Calculated properties

DFT-PBEsol gives α-quartz SiO2 (biaxial ε∥ = +3.6%, (0001) plane) (remark: doubtful) a directional harmonic mean hole mass ⟨1/mh*⟩⁻¹ of 2.932 m₀.
DFT-r2SCAN gives Ga2NbSbO8 (Cm, monoclinic) (remark: doubtful) a directional harmonic mean hole mass ⟨1/mh*⟩⁻¹ of 6.734 m₀.
DFT-PBE predicts that YTaO4 (P-4m2, tetragonal) has a directional harmonic mean hole mass ⟨1/mh*⟩⁻¹ of 1.346 m₀.
DFT-PBE gives cubic SrHfO3 (remark: doubtful) a directional harmonic mean hole mass ⟨1/mh*⟩⁻¹ of 1.265 m₀.
DFT-PBEsol predicts that ScNbO4 (Cmmm, orthorhombic) ([001], [100] shear strain component = +6.75%) has a directional harmonic mean hole mass ⟨1/mh*⟩⁻¹ of 2.238 m₀, a strain energy Es of 20.22 meV per atom and a τ_shear of 8.023 GPa.
DFT-PBE predicts that SnSiO4 (P2, monoclinic) (ε_biax = +2% in the (001) plane, all other strains zero) (remark: doubtful) has a directional harmonic mean hole mass ⟨1/mh*⟩⁻¹ of 8.751 m₀.
DFT-PBE predicts that LiAuRe2O8 (I-4, tetragonal) (remark: doubtful) has a directional harmonic mean hole mass ⟨1/mh*⟩⁻¹ of 2.073 m₀.
DFT-PBEsol gives In3AlO6 (R3, rhombohedral) a directional harmonic mean hole mass ⟨1/mh*⟩⁻¹ of 2.850 m₀.
TPSS predicts that CdZn3S4 (P3m1, trigonal) has a directional harmonic mean hole mass ⟨1/mh*⟩⁻¹ of 0.521 m₀.
DFT-PBE gives Ag6SiCrO8 (R3, rhombohedral) (using the Ag6SiMoO8 cell parameters) (remark: doubtful) a directional harmonic mean hole mass ⟨1/mh*⟩⁻¹ of 4.275 m₀.
DFT (LDA) predicts that InGa2AlO6 (Cm) has a directional harmonic mean hole mass ⟨1/mh*⟩⁻¹ of 2.956 m₀.
DFT-PBE gives K2Zn3P2Br2 (Ima2, orthorhombic) a directional harmonic mean hole mass ⟨1/mh*⟩⁻¹ of 1.167 m₀.
DFT-r2SCAN gives KScHf2O6 (I-42m, tetragonal) a directional harmonic mean hole mass ⟨1/mh*⟩⁻¹ of 1.237 m₀.
DFT-r2SCAN predicts that Al2Zr2O7 (C2/m, monoclinic) (at a pressure of 12 GPa) has a directional harmonic mean hole mass ⟨1/mh*⟩⁻¹ of 1.583 m₀.
DFT-PBEsol predicts that Zn2GeSiN4 (Pc, monoclinic) (+2% [001] uniaxial strain) has a directional harmonic mean hole mass ⟨1/mh*⟩⁻¹ of 0.728 m₀, a strain energy Es of 3.699 meV per atom and a uniaxial stress (tension positive) of 5.677 GPa.
In the lab, LiCrO2 (R-3m) shows an ordered moment of 2.68 μB (for Cr, give or take 0.13). mBJ gives LiCrO2 (C2/m, monoclinic) a directional harmonic mean hole mass ⟨1/mh*⟩⁻¹ of 2.754 m₀ and a maximum local spin moment of 2.714 μB.